Calculated properties

We ran rev-vdW-DF2 on In₃GaTe₂Se₂ (F222, No. 22) (remark: doubtful: it includes the strain energy of another functional's geometry) and found that its heat of formation is -0.31 eV per atom.
We ran DFT (r2SCAN) on In₂GaP₂As (P3m1, No. 156) and found that its volume per atom is 24.8 A^3/atom.
We ran DFT (PBE) on La2Y3LuO9 (Cm) (-1% biaxial strain in the (100) plane) and found that its longest La bond length in the first coordination shell is 2.840 Å and its perpendicular strain ε⊥ along the (100) normal is 1.095 %.
When BiGaS₂Te (Imm2, No. 44) is calculated with DFT (r2SCAN), the average electron effective mass is 0.78 mₑ.
When scheelite strontium tungstate (+3.6% [001] uniaxial strain, lateral dimensions fixed) is calculated with DFT (PBEsol), the average distance from each atom to its closest neighbor is 1.935 Å, the minimum distance from W to its nearest neighbors is 1.799 Å and the longest W bond length in the first coordination shell is 1.799 Å.
We ran PBE0@PBE on Al₃P₂As (P3m1, No. 156) (ε_[11̄00] = +0.75%, uniaxial) and found that its calculated energy band gap is 2.86 eV.
We ran MACE-MPA-0 (machine-learned potential) on Hf₂TiVN₄ (Cmmm, No. 65) (under biaxial strain of +2% in the (001) plane) and found that its volume per atom is 10.9 A^3/atom.
When Cu2O (Pn-3m) is calculated with DFT (PBE) (remark: without LO-TO splitting), the highest phonon wavenumber at q = 0 (without LO–TO splitting) is 609 cm-1. Measurements on it find a highest zone-centre phonon of 605 cm⁻¹ (cuprite, single crystal, infrared reflectance with Kramers-Kronig transformation).
When HfZrTi₂O₈ (Pmm2, No. 25) is calculated with HSE06+D3(BJ)-ATM, the calculated minimum vertical band gap is 3.742 eV.
We ran GW (G₀W₀@LDA) on zinc-blende GaAs (F-43m) and found that its calculated energy band gap is 1.21 eV. In the lab, it shows a band gap of 1.35 eV (ZnS type, 298 K).
We ran DFT (PBEsol) on HfZr₃C₃N (R3m, No. 160) and found that its heat of formation is -1.25 eV per atom.
When GeSb₂S₄ (I4̄m2, No. 119) is calculated with PET-OMat-S (machine-learned potential), the heat of formation is -0.14 eV per atom.
We ran PET-MAD-S 1.6 (machine-learned potential) on B4NP3 (R3m) and found that its heat of formation is -0.35 eV per atom.
When MgZnO2 (P-3m1) (-2.4% uniaxial strain along [11-20]) is calculated with DFT (PBEsol), the volume per atom is 9.4 A^3/atom.
When Sc₂GaAl₃N₆ (P3m1, No. 156) is calculated with rSCAN, the hole effective mass (harmonic mean over directions) is 0.701 mₑ.
We ran WC on Li₂GeMoO₆ (R3̄, No. 148) and found that its volume per atom is 9.5 A^3/atom.
When chalcopyrite zinc tin phosphide (I4̄2d, No. 122) is calculated with PBE0@PBE, the calculated energy band gap is 2.22 eV. When it is measured, the band gap is 1.45 eV (chalcopyrite).
When half-Heusler LuNiBi is calculated with DFT (PBE), the volume per atom is 21.9 A^3/atom.
We ran DFT (PBE) on ZrNbN2 (P4/mmm) (-3.6% biaxial strain in the (110) plane) and found that its DOS near EF (about ±0.2 eV) is 0.408 states/eV per atom, its Fermi-surface average of vF is 8.544 10⁵ m/s, its strain energy Es is 68.39 meV atom⁻¹ and its direction-averaged in-plane stress σip (positive for tension) is -29.54 GPa.
We ran DFT (r2SCAN) on Ga₂AlAsSb₂ (P3m1, No. 156) (remark: doubtful) and found that its Hill-averaged shear modulus GH is 33.93 GPa, its Young's modulus E in the Hill approximation is 85.19 GPa, its elastic modulus C11 is 105.4 GPa, its elastic modulus C12 is 38.20 GPa, its elastic modulus C13 is 28.51 GPa and its elastic modulus C33 is 121.3 GPa.
When Zn₂Hg₂Se₃Te (Pm, No. 6) is calculated with DFT (PBEsol), the lattice parameter a is 7.006 Å, the length of lattice vector b is 4.207 Å, the lattice constant c is 7.276 Å, the volumetric mass density is 6.941 g/cc, the average distance from each atom to its closest neighbor is 2.542 Å and the lattice parameter β (conventional cell) is 90.02 degrees.
When TbCo4Ga (P6/mmm) is calculated with DFT (PBE), the lattice parameter a is 8.584 Å and the lattice constant c is 4.007 Å.
When BaSrZr2O6 (P4/mmm) (+6.75% shear strain between [100] and [001]) is calculated with PET-OMAD-S (machine-learned potential), the strain energy Es is 14.91 meV atom⁻¹ and the τ is 4.987 GPa.
We ran DFT (PBE) on In₂GaAlO₆ (P6̄m2, No. 187) (ε_[0001] = -1.6%, uniaxial) and found that its lattice parameter a is 3.346 Å, its lattice constant c is 11.93 Å, its volumetric mass density is 6.064 g/cc, its average distance from each atom to its closest neighbor is 1.976 Å, its minimum distance from O to its nearest neighbors is 1.867 Å and its longest O bond length in the first coordination shell is 2.203 Å.
We ran rev-vdW-DF2 on WTiS₃Se (P3m1, No. 156) (at 6 gigapascals) and found that its DOS near EF (about ±0.2 eV) is 0.290 states/eV per atom.
We ran DFT (r2SCAN) on InCu₇O₄ (C2/m, No. 12) (under biaxial strain of -2% in the (001) plane) and found that its lowest optical phonon frequency at Γ (imaginary shown as negative) is 32.49 cm-1.
When In₂CuCl₃ (P3̄m1, No. 164) is calculated with PET-OMat-S (machine-learned potential) (remark: doubtful: it relaxed to a cell whose proportions differ from the given one's by over 8%), the lowest optical phonon frequency at Γ (imaginary shown as negative) is -64.39 cm-1.
We ran SevenNet-0 (machine-learned potential) on BaPbH₆ (R3̄m, No. 166) and found that its lowest optical phonon frequency at Γ (imaginary shown as negative) is -56.95 cm-1.
We ran rev-vdW-DF2 on MoO3-II (P21/m) and found that its lattice parameter a is 3.902 Å, its length of lattice vector b is 3.703 Å, its lattice constant c is 7.263 Å, its volumetric mass density is 4.682 g/cc, its average distance from each atom to its closest neighbor is 1.770 Å and its lattice parameter β (conventional cell) is 103.4 degrees. In experiments on MoO3 (P21/m), a = 3.954, b = 3.687, c = 7.095 Å (on the paper's own axes). In experiments on MoO3 (Pnma), the density is 4.7 g/cm³ (298 K).
We ran DFT (PBE) on Sr₂ZrHfO₆ (Pmm2, No. 25) (remark: doubtful) and found that its hole effective mass (harmonic mean over directions) is 1.354 mₑ.
When Al3InN4 (P63mc) (+3% biaxial strain in the (0001) plane) is calculated with DFT (PBEsol), the volume per atom is 12.0 A^3/atom.
We ran DFT (PBEsol) on GeSi₅ (Pmma, No. 51) (ε_[010] = -1.6%, uniaxial) and found that its volume per atom is 20.4 A^3/atom.